Within PET-MAD-S 1.6 (machine-learned potential), W5GeSi2 [Ima2] (+2.4% biaxial strain in the (100) plane) is found to have a cell volume per atom of 14.9 Å3/atom.
GdYV2O8 [I-4m2] was studied in PBE+U, where its ΔEf equals -3.19 eV/atom.
cotunnite-type CaH2 [Pnma] (-2.4% equibiaxial strain in (010), other strain components zero) was studied in GGA-PBE, where its ΔE vs. the undeformed cell equals 5.055 meV atom⁻¹ and its half-trace of the in-plane stress tensor (compression negative) equals -2.953 GPa.
Within LDA, ordered Mg0.5Hg0.5S [R3m] (-0.8% [11-20] uniaxial strain) is found to have a cell volume per atom of 23.3 Å3/atom.
Ba5P4 [Pnma] (+1.6% [001] uniaxial strain) was studied in GGA-PBEsol, where its unit-cell parameter a equals 8.253 Å, its b lattice parameter equals 16.36 Å, its cell parameter along the c axis equals 8.512 Å, its ρ_calc equals 4.683 g/cc, its mean nearest-neighbour distance equals 2.982 Å and its min. Ba–1NN distance equals 3.160 Å. Experimentally, Ba5P4 (Pnma) has a = 8.33, b = 16.503, c = 8.405 Å (diffraction, on the paper's own axes).
Al12As9SbP2 [Pm] (-1.2% biaxial strain in the (010) plane) was studied in GGA-PBEsol, where its electron effective mass m* equals 0.31 m₀.
Ta3Co3Ge2Si [P-6] was studied in PET-OMat-S (machine-learned potential), where its lowest optical phonon frequency at Γ (imaginary shown as negative) equals 62.36 cm-1.
Within r²SCAN, NaIn2CrF6 [Fm-3m] is found to have a magnetic moment per atom of 0.30 μB per atom.
Ni2Cu3 [C2/m] (-2% [100] uniaxial strain) was studied in r²SCAN, where its d_max from Ni to its first coordination shell equals 2.525 Å and its ⟨ε⊥⟩ equals 0.567 %.
Within GGA-PBEsol, a freestanding sheet of PbSe is found to have an ionisation energy of 4.40 eV.
Ba4HfSnZr2O12 [P4/mmm] was studied in MACE-MPA-0 (machine-learned potential), where its ΔEf equals -3.16 eV/atom.
β-Si3N4 [P63/m] (-0.75% [0001] uniaxial strain) was studied in PBE+D3, where its directionally averaged hole effective mass (harmonic mean) equals 0.999 m₀.